r2SCAN gives Li2LaScHg2Sb4 [P-3m1, No. 164] a calculated E_g (direct) of 0.28 eV. r²SCAN+rVV10 gives MgZnSb2 [P212121] a calculated E_g (direct) of 0.80 eV. HSE06 gives vaterite-type YBO3 [C2/c] a calculated E_g (direct) of 7.22 eV, a calculated E_g (with SOC) of 7.20 eV, a crystal density of 4.53 g cm⁻³ and an E_hull (compound itself excluded from the hull) of -94 meV atom⁻¹. PBEsol gives Ba2HfZrO6 [Fm-3m] a calculated E_g (direct) of 3.36 eV and a calculated E_g (with SOC) of 3.31 eV. HSE06 gives Rb2MoO4 [Fd-3m, No. 227] a calculated E_g (direct) of 6.17 eV and a calculated E_g (with SOC) of 6.11 eV. r²SCAN+rVV10 gives ScIn2S4 [P-3m1] a calculated E_g (direct) of 1.08 eV. HSEsol gives LaMg3Sb3 [Pnma, No. 62] a calculated E_g (direct) of 0.68 eV, a calculated E_g (with SOC) of 0.41 eV, a crystal density of 4.85 g cm⁻³ and an E_hull (compound itself excluded from the hull) of 16 meV atom⁻¹. As measured, Ta2O5 (Amm2) has a band gap of 4.0 eV (powder, diffuse reflectance). As measured, Ta2O5 (phase not stated) has a band gap of 4.0 eV (approximate). As measured, Ta2O5 (α, orthorhombic (low)) has a density of 8.3 g/cm³. r²SCANh predicts that λ-Ta2O5 [Pbam, No. 55] has a calculated E_g (direct) of 3.55 eV, a calculated E_g (with SOC) of 3.52 eV, a crystal density of 8.57 g cm⁻³ and an E_hull (compound itself excluded from the hull) of 20 meV atom⁻¹. HSE06 gives La2Si2O7 [C2/m] a calculated E_g (direct) of 6.30 eV. HSE06 gives CsLi2Tl2ScF8 [P-3m1] a calculated E_g (direct) of 6.22 eV. HSE06 gives TiNbMoSb2Te5 [Cm, No. 8] a calculated E_g (direct) of 1.07 eV. HSE06 predicts that MgAl2SnSb4 [I-4, No. 82] has a calculated E_g (direct) of 0.98 eV. Experiment gives Li2SnS3 (C2/c) a band gap of 2.38 eV. HSE06 predicts that Li2SnS3 [C2/m] has a calculated E_g (direct) of 2.53 eV. HSE06 predicts that Cu3Mg2SbO6 [R-3c, No. 167] has a calculated E_g (direct) of 2.50 eV and a calculated E_g (with SOC) of 2.50 eV. HSE06 gives chalcopyrite MgSnAs2 [I-42d, No. 122] a calculated E_g (direct) of 1.25 eV, a crystal density of 4.40 g cm⁻³ and an E_hull (compound itself excluded from the hull) of -38 meV atom⁻¹. Experimentally, Si (phase not stated) has a smallest direct gap of 3.4 eV (4 K). HSE06 gives 9R-Si a calculated E_g (direct) of 2.05 eV. HSE06 predicts that Ba2InVO6 [P4mm, No. 99] has a calculated E_g (direct) of 3.36 eV and a calculated E_g (with SOC) of 3.32 eV. HSE06 predicts that ordered Ga0.25Al0.75P [P3m1, No. 156] has a calculated E_g (direct) of 2.77 eV and a calculated E_g (with SOC) of 2.41 eV. HSE06 predicts that MgIn2GeP4 [I-42m, No. 121] has a calculated E_g (direct) of 2.07 eV, a calculated E_g (with SOC) of 2.03 eV, a crystal density of 3.92 g cm⁻³ and an E_hull (compound itself excluded from the hull) of 8 meV atom⁻¹. HSE06 predicts that BaEuF4 [R-3m, No. 166] has a calculated E_g (direct) of 2.65 eV. HSE06 predicts that Be2InGa3Sn2As8 [P2, No. 3] has a calculated E_g (direct) of 1.21 eV. HSE06 gives BeS [P4_2/mnm, No. 136] a calculated E_g (direct) of 4.92 eV. HSE06 predicts that Tb4Ga2O9 [P2_1/c, No. 14] (remark: 4f levels left out) has a calculated E_g (direct) of 5.20 eV. HSE06 predicts that LiGa2Al4SnAs7 [R3m, No. 160] has a calculated E_g (direct) of 1.59 eV.